Within MS2, K<sub>3</sub>Cu<sub>3</sub>Th<sub>2</sub>S<sub>7</sub> (potassium copper thorium sulfide) (Cmcm, #63) is found to have an atomic volume of 23.3 Å³/atom. Measurements on K3Cu3Th2S7 (Pbcn) find a volume of 23.32 Å³/atom (273 K, diffraction).
Within r²SCAN+D3, alpha-Bi2O2(SeO3) (Aem2) is found to have an atomic volume of 15.8 Å³/atom. Experiment gives it a volume of 15.91 Å³/atom (293 K, diffraction).
rocksalt ytterbium monoselenide (Fm-3m, #225) was studied in r²SCAN+D3, where its atomic volume equals 24.1 Å³/atom. Experimentally, it has a volume of 26.09 Å³/atom (diffraction).
EuZn<sub>2</sub>P<sub>2</sub> (europium zinc phosphide) (P-3m1, #164) was studied in PBE+D3, where its atomic volume equals 18.9 Å³/atom.
Within vdW-DF2, NaCaB5O6(OH)6·5H2O (P-1) is found to have an atomic volume of 8.9 Å³/atom. Experiment gives NaCaB5O6(OH)6·5H2O (P-1) a volume of 8.61 Å³/atom (diffraction).
Within HSEsol, alpha-calcium is found to have an atomic volume of 42.5 Å³/atom. Experiment gives it a volume of 43.93 Å³/atom (298 K, diffraction).
Within HSE, spinel cadmium indate is found to have an atomic volume of 13.8 Å³/atom. In the lab, CdIn2O4 (Fd-3m) shows a volume of 13.75 Å³/atom (diffraction).
phosphorus pentaselenide (P<sub>2</sub>Se<sub>5</sub>) (P2<sub>1</sub>/c, #14) was studied in revPBE (remark: it relaxed far from the starting structure), where its atomic volume equals 62.4 Å³/atom. Experiment gives it a volume of 26.97 Å³/atom (295 K, diffraction).